First-principles data

KNbO2S in P4mm, +3% biaxial strain in the (001) plane | HSE06@PBE | calculated minimum direct band gap 3.388 eV
ordered W0.5Mo0.5O3, free-standing 2D crystal, biaxially strained in plane by +2.4% | HSE06@PBE | calculated minimum direct band gap 4.450 eV
zirconium diselenide (ZrSe2) in P-3m1, no. 164, +2% uniaxial deformation along [1-100] | LAK | calculated minimum direct band gap 1.179 eV [expt.: unstrained ZrSe2 (P-3m1): smallest direct gap = 1.61 eV]
TiO2 in Pnma, -3% biaxial strain in the (001) plane | PBE | calculated minimum direct band gap 3.128 eV [expt.: unstrained TiO2 (anatase, I41/amd): smallest direct gap = 3.98 eV (experiment quoted from earlier work)]
lead selenide (PbSe) in Cmcm, no. 63 | GW (G0W0 from PBE) | calculated minimum direct band gap 1.208 eV [expt.: PbSe (rocksalt, Fm-3m): smallest direct gap = 0.29 eV (300 K, direct)]
Mg2SiCO6 in R32, no. 155 | HSE06@PBE | calculated minimum direct band gap 6.343 eV
Cs2PbSnI6 in P4/m | mBJ | calculated minimum direct band gap 1.213 eV [expt.: Cs2PbSnI6 (alloy, Pnma): band gap = 1.35 eV (film, optical absorption onset)]
SnSSe in C2/m, no. 12, +2% strain along [010], no Poisson relaxation | PBEsol0 | calculated minimum direct band gap 2.119 eV
MgBe2N2 in P-3m1, no. 164 | PBE | calculated minimum direct band gap 5.083 eV
strontium hafnate (SrHfO3) in Amm2, no. 38 | GW (G0W0 from PBE) | calculated minimum direct band gap 5.741 eV [expt.: SrHfO3 (Pnma): band gap = 6.1 eV (film, spectroscopic ellipsometry)]
SnBi2Te4, free-standing 2D crystal | HSE06@PBE | calculated minimum direct band gap 1.141 eV
LiSbSe2 in Cm | HSE06 (remark: doubtful: the step to a band edge, which was taken from another method's bands, may not hold here) | calculated minimum direct band gap 0.421 eV
ordered MoS1.25Se0.75 in Pm, no. 6, Pm atomic arrangement with 50% mixed pairs | GFN1-xTB (tight binding) (remark: doubtful: it relaxed to a cell whose proportions differ from the given one's by over 8%) | calculated minimum direct band gap 1.107 eV
orthorhombic dicalcium silicide in Pnma, no. 62, -1% uniaxial deformation along [010] | HSE06@PBE | calculated minimum direct band gap 0.751 eV [expt.: unstrained Ca2Si (Pnma): band gap = 0.9 eV (298 K, from conductivity slope or optical absorption edge, not stated which)]
NaTlZn2F6 in Pmm2, no. 25, under 2.5 GPa pressure | HSE06@PBE | calculated minimum direct band gap 5.644 eV
ScInAlN3 in P3m1 | HSEsol | calculated minimum direct band gap 2.681 eV
ordered AlTe0.5Se0.25S0.25 in P3m1, no. 156 | r2SCAN+D3(BJ) | calculated minimum direct band gap 1.711 eV
zinc-blende SiGe in F-43m | HSEsol | calculated minimum direct band gap 2.095 eV
ordered ScIn0.5Ga0.5O3 in R3, no. 146, (0001) biaxial strain, ε∥ = +1.5%, ε⊥ = 0 | r²SCAN | calculated minimum direct band gap 3.686 eV
α-Si3N4 in P31c | HSE06 | calculated minimum direct band gap 6.162 eV [expt.: optical gap = 5.6 eV (powder, diffuse reflectance edge)]
Ca3AsSb in Pm-3m, no. 221, -1.2% uniaxial deformation along [110] | PBE0 | calculated minimum direct band gap 1.623 eV
Tl2CdSnTe4 in I-42m, no. 121, +1.5% uniaxial deformation along [110] | PBE0@PBE | calculated minimum direct band gap 1.698 eV
GeSiO4 in P63, on the lattice of SnSiO4 | HSE06@PBE | calculated minimum direct band gap 5.266 eV
tungsten trioxide (WO3) in P4/nmm, no. 129, ε_biax = +0.75% in the (001) plane | LDA | calculated minimum direct band gap 0.517 eV [expt.: unstrained WO3 (P21/c): smallest direct gap = 3.5 eV (direct optical gap, photoelectrochemical)]
aluminum nitride (AlN), under +0.75% shear between [0001] and [1-100] | PBEsol | calculated minimum direct band gap 4.109 eV [expt.: unstrained AlN (2H, P63mc): band gap = 6.2 eV (300 K)]
ScAsSe2Te, sheet | PBEsol | calculated minimum direct band gap 0.282 eV
niobium nitride (NbN) in I4_1md, no. 109, ε_biax = -0.75% in the (001) plane | PBE0@PBE | calculated minimum direct band gap 1.851 eV
ordered In0.5Al0.5P0.5As0.5 in P3m1, no. 156 | PBE+D3(BJ) | calculated minimum direct band gap 0.802 eV
BeTeO4 in I-4, no. 82 | GLLB-SC | calculated minimum direct band gap 5.792 eV
trigonal selenium in P3_121, no. 152 | HSE06 | calculated minimum direct band gap 1.808 eV [expt.: smallest direct gap = 1.95 eV (at an unstated temperature)]
PbHfO2S in Pmm2, no. 25 | HSE06@PBE | calculated minimum direct band gap 1.993 eV
LiNbS3 in R-3, no. 148, -0.75% uniaxial deformation along [1-100] | HSE06@PBE | calculated minimum direct band gap 2.074 eV